* CoF2 [P42/mnm], -3.6% biaxial strain in the (001) plane: GGA-PBE mean atomic volume 11.6 Å3/atom [observed: unstrained CoF2 (P42/mnm): volume 11.69 Å³/atom (diffraction)]
* GaIn3P4 [P-43m]: PET-MAD-S 1.6 (machine-learned potential) mean atomic volume 24.2 Å3/atom
* Zn3Mg2O5 [Cm]: DFT-LDA mean atomic volume 11.5 Å3/atom
* hexagonal diplatinum silicide, +1.5% uniaxial strain along [1-100]: MACE-MPA-0 (machine-learned potential) mean atomic volume 14.8 Å3/atom [observed: unstrained Pt2Si (I4/mmm): volume 15.49 Å³/atom (diffraction)]
* body-centered cubic rubidium: GGA-PBEsol mean atomic volume 86.5 Å3/atom [observed: volume 88.14 Å³/atom (77 K, diffraction)]
* Ga3AlP4 [P-43m], +3% biaxial strain in the (001) plane: GGA-PBEsol mean atomic volume 20.8 Å3/atom
* Sn4S5Se3 [Cm], +1.6% uniaxial strain along [100]: MACE-MPA-0 (machine-learned potential) mean atomic volume 25.6 Å3/atom
* InSc3Al2N6 [P3m1]: PET-OMAD-S (machine-learned potential) mean atomic volume 13.1 Å3/atom
* SnSSe [P21/m]: PBE+D3(BJ) mean atomic volume 24.2 Å3/atom
* hafnium disulfide (HfS2) [P63mc]: PBE+D3(BJ) (remark: doubtful) mean atomic volume 21.8 Å3/atom
* MgPd2Sr2 [C2/c]: r²SCAN mean atomic volume 25.8 Å3/atom
* α-titanium [P63/mmc]: GGA-PBEsol mean atomic volume 16.7 Å3/atom [observed: volume 17.66 Å³/atom (diffraction)]
* Ta2TiHfSi8 [Pm]: r²SCAN mean atomic volume 15.0 Å3/atom
* altaite (lead telluride): r²SCAN mean atomic volume 34.7 Å3/atom [observed: volume 33.36 Å³/atom (120 K, diffraction)]
* SnRu2PbO6 [P4/mmm]: GGA-PBE mean atomic volume 12.5 Å3/atom
* palladium diphosphide (PdP2) [C2/c], +1% biaxial strain in the (001) plane: PET-OMat-S (machine-learned potential) mean atomic volume 17.3 Å3/atom
* Sn4Cr3PbO12 [Im-3]: PBE+U mean atomic volume 12.4 Å3/atom
* TiHfSi4 [Amm2]: DFT-LDA mean atomic volume 14.6 Å3/atom
* Nb2TaHfN4 [P2/m], at 2.5 GPa: LAK mean atomic volume 11.1 Å3/atom
* Mn3Li2SeO8 [R-3m]: PBE+U mean atomic volume 11.2 Å3/atom
* NiAs-type molybdenum mononitride, -2.4% uniaxial strain along [0001]: GGA-PBE mean atomic volume 9.9 Å3/atom [observed: unstrained MoN (P63mc): volume 10.01 Å³/atom (diffraction)]
* orthorhombic lithium magnesium nitride, -3% biaxial strain in the (100) plane: PET-MAD-S 1.6 (machine-learned potential) mean atomic volume 9.8 Å3/atom
* PtWSe4 [P2/m]: r2SCAN+rVV10 mean atomic volume 21.8 Å3/atom
* AlGa2Sb3 [Imm2], +1.2% biaxial strain in the (001) plane: GGA-PBE mean atomic volume 30.5 Å3/atom
* AuAg3In4 [P3m1]: GGA-PBEsol mean atomic volume 20.4 Å3/atom
* Al2Ir [Fm-3m]: DFT-LDA mean atomic volume 16.3 Å3/atom
* PdCo3Si4 [R3], -1% biaxial strain in the (10-10) plane: GGA-PBEsol mean atomic volume 11.2 Å3/atom
* Pb2TiRuO6 [P4/mmm]: rVV10 mean atomic volume 12.7 Å3/atom
* V2Ni2CaO8 [R-3]: PBE+U mean atomic volume 11.9 Å3/atom
* ZrTiO4 [P-4m2]: SevenNet-0 (machine-learned potential) mean atomic volume 10.9 Å3/atom
* Sn3TiS3Se5 [Pm]: PET-OMat-S+D3(BJ) (machine-learned potential) mean atomic volume 23.5 Å3/atom
* AuTe2I [Pmma], +2.4% biaxial strain in the (001) plane: SCAN mean atomic volume 32.0 Å3/atom [observed: unstrained AuTe2I (Pmma): volume 30.24 Å³/atom (diffraction)]